1. Ac2FeInO6 in C2/m, monoclinic: r2SCAN+U electron mass (at 18° from the normal to the ab plane) 12 m_e, electron mass (along b) 24 m_e, electron mass (at 18° from a) 47 m_e
2. Sc3Al3C in Fd-3m, cubic: DFT-r2SCAN electrons per atom (filled shells, Sc 3d) 1.8, band centre from the Fermi level (filled shells, Sc 3d) -2.05 eV, electrons per atom (filled shells, Al 3p) 2.4, electrons per atom (filled shells, C 2p) 3.5, band centre from the Fermi level (filled shells, C 2p) -2.50 eV
3. Ni3IrGe4 in Pm, monoclinic: DFT-r2SCAN interband ε2 (0.5 eV) 47, interband ε2 (0.75 eV) 31, interband ε2 (1 eV) 27, interband ε2 (1.25 eV) 27, interband ε2 (1.5 eV) 25, interband ε2 (2 eV) 20
4. MnCo3B4 in Pm, monoclinic: DFT-r2SCAN net magnetic moment 0.28 μB/atom; vs lab value: Co0.75Mn0.25B (alloy, Pnma): saturation moment per atom = 0.2646 μB (VSM)
5. GeTe in P3m1, trigonal: r2SCAN+rVV10 mean Bader basin volume (Ge) 25.5 Å³, mean Bader basin volume (Te) 36.3 Å³
6. RuIrGe2 in Pmc21, orthorhombic: DFT-r2SCAN unscreened plasma energy of free electrons 2.88 eV, least unscreened plasma energy over polarisations 2.45 eV, lowest plasmon 21.43 eV, sunlight absorbed by an opaque piece 53 %, daylight through a 10 nm film 25 %, width of hyperbolic range 0.00 eV
7. Sc3Ru2Ge in P4/mmm, tetragonal: DFT-r2SCAN states at the Fermi level 0.36 per eV per atom
8. YbPd5Ga2 in I4/mmm: DFT-r2SCAN states at the Fermi level per eV per atom of its element (Yb 5d) 0.47, states at the Fermi level per eV per atom of its element (Yb 4f) 3.96, states at the Fermi level per eV per atom of its element (Pd 4d) 0.22, states at the Fermi level per eV per atom of its element (Ga 4s) 0.070, states at the Fermi level per eV per atom of its element (Ga 4p) 0.36
9. CsPuS2 in R-3m, rhombohedral: r2SCAN+rVV10 nearest neighbours (Pu–S) 2.82 Å, nearest neighbours (Cs–S) 3.49 Å
10. LaCu5In7 in Imm2, orthorhombic: DFT-r2SCAN mean Bader charge (La) 1.33 e, mean Bader charge (Cu) -0.24 e, mean Bader charge (In) -0.01 e
11. La3B2N4 in Immm, orthorhombic: DFT-r2SCAN (remark: metallic, and in good metals electrons carry most of the heat) electronic thermal conductivity by Wiedemann Franz at 300 K 23 W/(m K), bulk over shear modulus 1.83, longitudinal sound speed 6.23 km/s, transverse sound speed 3.51 km/s, mean sound speed 3.90 km/s, Debye temperature 479 K, minimum lattice thermal conductivity 1.3 W/(m K)
12. Cu2HfSe2S in C2/m: DFT-r2SCAN shear modulus 26.0 GPa, Young's modulus 67.7 GPa, Poisson ratio 0.30, density 6.79 g/cm³, hydrostatic bulk modulus 52.5 GPa, universal anisotropy index 0.77